Computed values

With r2SCAN+U, with HSE06's ε∞, we obtain for CoAl2O4 in Fd-3m an ε_s of 8.7. Experiment gives it a static permittivity of 9.34 (polycrystal, microwave dielectric measurement).
With r2SCAN, we obtain for a neutral Be vacancy in Be2PN3 in Cmc21 (Be-rich) an energy of formation of 6.96 eV.
Calculations on In2SbSe in P4/mmm, No. 123 (face: (0 0 1)) with r2SCAN+rVV10 yield a surface energy of the most stable (001) termination of 0.50 J/m2 and a work function of the most stable (001) termination of 4.38 eV.
Calculations on the (10-14) surface of BaAg4As2 in R-3m (slab: large) with r2SCAN yield a H2O adsorption energy (r2SCAN) of -0.76 eV, a NH3 adsorption energy (r2SCAN) of -0.54 eV and a r²SCAN relative adsorption energy ΔΔE_ads(H2O − NH3) of -0.217 eV.
With r2SCAN, we obtain for SnTaO3 in C2 a shear modulus μ of 37 GPa and a Young's modulus E of 95 GPa.
Calculations on Ho5SiS4 in I4/m, No. 87 with r2SCAN yield an E_f of -2.05 eV per atom.
Calculations on Hf6N in P-31m, No. 162 with r2SCAN yield an elongation of the equilibrium crystal habit of 1.12, a flatness of the equilibrium crystal shape of 1, an area fraction of the dominant facet family in the Wulff shape of 29.4 %, a mean surface energy of the equilibrium morphology of 2.08 J/m2, a formation energy E_f of 5 nm NPs of -0.280 eV per atom and a particle sphericity from the Wulff construction of 0.95.
With r2SCAN, we obtain for the (111) face of Zr3TaN2 in Cmcm, No. 63 a γ_surf of 2.39 J/m2.
Calculations on sulvanite-type copper vanadium telluride in P-43m, No. 215 with r2SCAN yield an electronic dielectric permittivity ε_el (r2SCAN meta-GGA) of 10.09.
Calculations on OF2 in Aea2 with HSE06 yield a calculated band-gap energy of 5.64 eV.
With r2SCAN, we obtain for a neutral Ti vacancy in β-barium orthotitanate (Ti-rich chemical potentials) an energy of formation of 12.58 eV.
With DD-r2SCANH with spin-orbit coupling, we obtain for Mo3S7Cl4 in P2_1/c, No. 14 a difference between the lowest direct and fundamental band gaps (E_dir − E_g) in DD-r2SCANH of 0.00 eV.